Simulation summary

Crystal	Space group	System	measured	Functional	Remark	Result
orthorhombic ZnIn₂Se₄ (zinc indium selenide)	#40	-	-	PBE+D3	doubtful: it includes the strain energy of another functional's geometry	ΔH_f -0.6 eV/atom
cubic zinc selenide	-	(110)-plane biaxial strain: -1.5%	unstrained ZnSe (cubic, F-43m): band gap = 2.67 eV (300 K)	HSE06@PBE	-	calculated minimum vertical band gap 2.376 eV
orthorhombic Ge₃CO₈	#65	-	-	SevenNet-l3i5 (machine-learned potential)	doubtful: it relaxed to a cell whose proportions differ from the given one's by over 8%	ΔH_f -0.9 eV/atom
monoclinic Sr₂CaWO₆	#14	-	volume = 13.84 Å³/atom (293 K, diffraction)	PBEsol	-	V/N 14 Å3/atom
hexagonal GeCdSeTe	#187	lattice parameters set to GeZnSeTe values	-	rev-vdW-DF2	-	mean nearest-neighbour distance 2.719 Å; mean Cd-site bond distance (CN = 4) 2.775 Å
trigonal ordered Cd₀.₂₅Hg₀.₇₅S	#156	-	-	PET-MAD-S 1.6 (machine-learned potential)	without LO-TO splitting	top zone-centre optical mode 286 cm⁻¹
SrPbTi2O6	Pmm2	+1.5% shear strain between [001] and [100]	Pb0.5Sr0.5TiO3 (alloy): optical gap = 3.55 eV (film)	LDA	-	calculated energy gap 2.0 eV
orthorhombic TaMo₃S₈	#25	uniaxially strained by -2.4% along [001], zero transverse strain	-	GFN1-xTB (tight binding)	doubtful: it relaxed to a cell whose proportions differ from the given one's by over 8%	average DOS within approximately ±0.4 eV of the Fermi level 0.294 states/eV per atom; E(ε) − E(0) 5.143 meV per atom; uniaxial stress (tension positive) -4.052 GPa
MoSe₂ (molybdenum diselenide)	-	nanosheet, lattice parameters set to MoS₂ values	-	PBEsol	-	electron affinity 4.0 eV
tetragonal ordered SnS₀.₂₅Se₀.₇₅	#123	lattice parameters set to Pb₄SSe₃ values	-	PBEsol	-	mean nearest-neighbour distance 2.989 Å; mean Sn-site bond distance (CN = 6) 3.023 Å
Pb3Ti2SnO9	Pm	+2% biaxial strain in the (001) plane, other dimensions held	-	PBEsol	-	reciprocal of the direction-averaged inverse hole effective mass 0.636 mₑ; E(ε) − E(0) 8.496 meV per atom; avg. in-plane stress (+ = tension) 5.359 GPa
rhombohedral ordered Cs₂Hf₀.₅Zr₀.₅I₆	#166	(101̄0)-plane biaxial strain: -1%	-	PBEsol	-	strain along the (101̄0) plane normal 0.727 %
monoclinic H₂CdSnO₄	#6	-	-	GW (G0W0 from PBE)	-	calculated minimum vertical band gap 2.630 eV
double perovskite strontium copper tungstate	-	uniaxially strained by -1.5% along [100]	unstrained Sr2CuWO6 (I4/m): volume = 12.32 Å³/atom (diffraction)	PBE	-	V/N 13 Å3/atom
orthorhombic MnFe₂Pt	#25	(100) plane strained biaxially by +3%, remaining dimensions unchanged	-	r2SCAN	-	total magnetic moment per atom 2.5 μB per atom
trigonal ordered Ti₀.₅Hf₀.₅N	#156	lattice parameters set to TiMoN₂ values	-	PBE	-	calculated energy gap 0.0 eV
orthorhombic SiC (silicon carbide)	#51	-	SiC (6H, P63mc): density = 3210 kg/m³ (300 K)	LDA	-	D_calc 3.191 g/cm^3; mean nearest-neighbour distance 1.747 Å; unit cell dimension a 2.596 Å; lattice parameter b 3.385 Å; c-axis length 4.749 Å; mean C-site bond distance (CN = 4) 1.747 Å
rhombohedral LiNb₂AgO₆	#155	-	-	PBEsol	-	ΔH_f -2.3 eV/atom
trigonal MgZn₅O₆	#156	-	-	HSE06@PBE	-	calculated minimum vertical band gap 2.698 eV
trigonal S (sulfur)	#152	-	S (Fddd): volume = 25.52 Å³/atom (diffraction)	SCAN	-	V/N 27 Å3/atom
BiInSeTe₂	-	nanosheet	-	HSE03	-	calculated energy gap 1.2 eV
tetragonal AlPO₄ (aluminum phosphate)	#82	(001)-plane biaxial strain: -2.25%	-	r2SCAN	-	E(ε) − E(0) 1.650 meV per atom; avg. in-plane stress (+ = tension) -0.772 GPa
monoclinic ordered In₁.₅Al₀.₅BN₃	#8	-	-	PET-MAD-S 1.6 (machine-learned potential)	without LO-TO splitting	top zone-centre optical mode 1033 cm⁻¹
tetragonal KLaHf₂O₆	#123	6 GPa	-	PW91	-	calculated minimum vertical band gap 3.663 eV
CrFe2Al	Fm-3m	-	-	SCAN	doubtful: it includes the strain energy of another functional's geometry	ΔH_f -0.1 eV/atom
rhombohedral ordered Ge₀.₂₅Si₀.₇₅	#160	(0001)-plane biaxial strain: +1.5%	Ge0.25Si0.75 (diamond-type random alloy, Fd-3m): highest zone-centre phonon = 502 cm⁻¹ (film, 300 K, Raman scattering)	PBE	without LO-TO splitting	top zone-centre optical mode 468 cm⁻¹
trigonal ordered W₀.₅Mo₀.₅S₁.₅Se₀.₅	#156	uniaxially strained by -3% along [0001]	-	GW (G0W0 from PBE)	-	calculated energy gap 1.0 eV
monoclinic ordered AlP₀.₈As₀.₂	#8	-	-	WC	doubtful: it includes the strain energy of another functional's geometry	ΔH_f -0.6 eV/atom
tetragonal Pb₂TiRuO₆	#87	uniaxially strained by -0.8% along [001]	-	r2SCAN	-	V/N 12 Å3/atom
zinc-blende GaAs	F-43m	+1.5% biaxial strain in the (001) plane	unstrained GaAs (sphalerite, F-43m): band gap = 1.43 eV (at Γ)	GW (G0W0 from PBEsol)	-	calculated minimum vertical band gap 1.038 eV
alpha-Si3N4	P31c	-0.5% biaxial strain in the (0001) plane	-	PBEsol	-	reciprocal of the direction-averaged inverse hole effective mass 1.418 mₑ
tetragonal ScAs₂S₄I	#123	-	-	PBEsol	-	V/N 27 Å3/atom